Simulation summary

CsRbMg2I6 (P-6m2, No. 187) was studied in HSE06@PBE, where its computed band gap equals 4.01 eV.
Within HSE06 hybrid DFT, ScInGa2N4 (Pm) (+4.5% uniaxial strain along [100], other dimensions held) (remark: doubtful: the step to a band edge, which was taken from another method's bands, may not hold here) is found to have a computed band gap of 2.20 eV.
Within r2SCAN meta-GGA, Ni3Al (Fm-3m) (remark: doubtful) is found to have a density of states within about 0.2 eV of the Fermi level of 0.724 states/eV per atom.
Within DFT (PBEsol), KNbO2S (P4mm) is found to have a computed band gap of 1.53 eV.
RuNi (P3m1, No. 156) was studied in DFT-LDA, where its volume equals 11.8 Å³ per atom.
Pb2ZrRuO6 (P4/mmm, No. 123) was studied in DFT (PBEsol), where its volume equals 13.2 Å³ per atom.
Al2InN3 (Immm, No. 71) was studied in PET-OMat-S (machine-learned potential), where its volume equals 10.0 Å³ per atom.
Y3Co3As4 (I-43d, No. 220) was studied in DFT (PBE), where its volume equals 18.5 Å³ per atom.
Within vdW-DF-C09, CdSnMoO6 (P312) is found to have a volume of 12.7 Å³ per atom.
AlB3N3P (Pmm2) was studied in GFN1-xTB (tight binding), where its lowest optical phonon at the zone centre (negative if imaginary) equals -243.2 cm⁻¹.
Within DFT-LDA, cubic K3Bi (Fm-3m) (+2% uniaxial strain along [110]) is found to have an energy relative to the unstrained cell of 0.504 meV/atom and a uniaxial stress, positive in tension of 0.373 GPa.
A 2D sheet of GeGaSbTe4 (+3.6% in-plane biaxial strain) was studied in DFT (PBE) (remark: doubtful), where its electron affinity equals 5.05 eV.
Ti2CSn MAX phase (P6_3/mmc, No. 194) was studied in DFT (PBE), where its computed band gap equals 0.00 eV.
Within vdW-DF-C09, cubic perovskite SrCoO3 (Pm-3m) is found to have a volume of 10.8 Å³ per atom. In the lab, SrCoO3 (Pm-3m) shows a volume of 11.23 Å³/atom (diffraction).
half-Heusler NbFeSb was studied in DFT (PBEsol), where its lowest optical phonon at the zone centre (negative if imaginary) equals 211.4 cm⁻¹ and its birefringence (extraordinary less ordinary index) equals 0.000.
SiGe5N8 (Pm) (+1.6% biaxial strain in the (001) plane) was studied in DFT (PBE), where its hole mass (harmonic mean over directions) equals 1.456 m_e, its energy relative to the unstrained cell equals 6.311 meV/atom and its mean in-plane stress, positive in tension equals 5.343 GPa.
CuAgCl2 (P-4m2, No. 115) (under 2 GPa pressure) was studied in GFN1-xTB (tight binding) (remark: doubtful: it relaxed to a cell whose proportions differ from the given one's by over 8%; without LO-TO splitting), where its highest zone-center phonon equals 254 cm⁻¹.
Within DFT (PBEsol), RbAuSe (Cmcm, No. 63) (+1.6% (100) biaxial strain) is found to have a volume of 33.0 Å³ per atom. As measured, unstrained RbAuSe (Cmcm) has a volume of 31.76 Å³/atom (diffraction).
Within PBE+U, Na4V2O7 (C2/m) is found to have a formation energy of -2.30 eV per atom. As measured, Na4V2O7 (phase not stated) has a formation enthalpy of -2917 kJ/mol, or -2.326 eV/atom (298 K).
Within DFT (PBEsol), zinc-blende CdTe (F-43m) (remark: doubtful) is found to have a mean electronic relative permittivity of 9.302 and a long-wavelength refractive index (mean over directions) of 3.050. When it is measured, the electronic permittivity is 7.1 and the refractive index is 2.67 (below the gap).
Within DFT (PBEsol), Na3In (I4/mmm, No. 139) (under 2 GPa pressure) is found to have a change in volume of -10.02 %.
MgZn4CdO6 (P3m1) was studied in PBEsol+D3(BJ), where its computed smallest direct gap equals 0.327 eV.
LaAgLi (P-6m2, No. 187) was studied in PET-OMat-S (machine-learned potential), where its shear modulus (Hill average) equals 9.84 GPa, its Young's modulus (Hill average) equals 27.09 GPa, its elastic constant C11 equals 53.91 GPa, its elastic constant C12 equals 35.06 GPa, its elastic constant C13 equals 32.41 GPa and its elastic constant C33 equals 35.70 GPa.
Sc2YAlN4 (Cm) was studied in HSE06 hybrid DFT, where its computed band gap equals 1.47 eV.